* ZnNi(CN)4 (P42/mcm): r2SCAN highest mode slope 11.8 cm-1/GPa, highest mode Gruneisen parameter 0.20, bulk modulus 39 GPa
* Ir5B4 (P63/mmc): r2SCAN highest mode slope 2.4 cm-1/GPa, highest mode Gruneisen parameter 1.39, least Gruneisen parameter of modes from 50 cm-1 1.38, bulk modulus 315 GPa; vs experimental value: Ir5B4 (I41/a): bulk modulus 310 GPa (powder, synchrotron XRD in diamond anvil cell)
* Zr3Al4C6 (R-3m): r2SCAN highest mode slope 5.6 cm-1/GPa, highest mode Gruneisen parameter 1.37, least Gruneisen parameter of modes from 50 cm-1 0.78, bulk modulus 199 GPa
* alpha-La: r2SCAN highest mode slope 2.8 cm-1/GPa, highest mode Gruneisen parameter 0.90, least Gruneisen parameter of modes from 50 cm-1 0.8, bulk modulus 23 GPa; vs experimental value: bulk modulus 24.29 GPa (hexagonal)
* LaNiIn4 (Cmcm): r2SCAN highest mode slope 4.9 cm-1/GPa, highest mode Gruneisen parameter 1.61, least Gruneisen parameter of modes from 50 cm-1 1.2, bulk modulus 71 GPa
* L12 MnNi3 (Pm-3m): r2SCAN highest mode slope 3.2 cm-1/GPa, highest mode Gruneisen parameter 2.01, least Gruneisen parameter of modes from 50 cm-1 1.75, bulk modulus 189 GPa
* SrSnO3 (Imma): r2SCAN highest mode slope 7.5 cm-1/GPa, highest mode Gruneisen parameter 1.59, least Gruneisen parameter of modes from 50 cm-1 0.65, bulk modulus 162 GPa
* Cu12As4S13 tennantite: r2SCAN highest mode slope 4.5 cm-1/GPa, highest mode Gruneisen parameter 0.84, least Gruneisen parameter of modes from 50 cm-1 -1.0, bulk modulus 71 GPa
* MgCu4Sn-type PrMgNi4: r2SCAN highest mode slope 5.7 cm-1/GPa, highest mode Gruneisen parameter 2.63, least Gruneisen parameter of modes from 50 cm-1 0.4, bulk modulus 123 GPa
* HfVGe (I4/mmm): r2SCAN highest mode slope 3.5 cm-1/GPa, highest mode Gruneisen parameter 1.67, least Gruneisen parameter of modes from 50 cm-1 1.2, bulk modulus 140 GPa
* NbRhSi (Pnma): r2SCAN highest mode slope 3.0 cm-1/GPa, highest mode Gruneisen parameter 1.72, least Gruneisen parameter of modes from 50 cm-1 1.5, bulk modulus 238 GPa
* Mn3Ni2 (P4/mmm): r2SCAN highest mode slope 2.6 cm-1/GPa, highest mode Gruneisen parameter 1.22, least Gruneisen parameter of modes from 50 cm-1 1.1, bulk modulus 128 GPa